First-principles data

* Ba5Fe2Po2O6 (I4/mmm): r²SCAN largest local moment 3.60 Bohr magnetons, volume magnetization μ$_{0M}$ 0.00 T, magnitude of the spin polarization at the Fermi level 0.0 %, lowest energy among non-FM spin configurations, referenced to FM -145 meV per magnetic atom
* Na$_{6}$Ni$_{5}$Mn$_{6}$O$_{21}$(O$_{2}$) (P1): r2SCAN+U largest local moment 2.62 Bohr magnetons, volume magnetization μ$_{0M}$ 0.10 T, lowest energy among non-FM spin configurations, referenced to FM -4 meV per magnetic atom
* strontium iron ruthenium oxide Sr$_{4}$FeRuO$_{8}$ (Cmmm): r2SCAN+U largest local moment 3.94 Bohr magnetons, volume magnetization μ$_{0M}$ 0.00 T, lowest energy among non-FM spin configurations, referenced to FM -11 meV per magnetic atom
* rubidium vanadium chloride RbVCl$_{3}$ (P6$_{3}$/mmc): r²SCAN largest local moment 2.38 Bohr magnetons, volume magnetization μ$_{0M}$ 0.00 T, lowest energy among non-FM spin configurations, referenced to FM -155 meV per magnetic atom; vs lab value: ordered moment 2.31 μB (for V, neutron diffraction)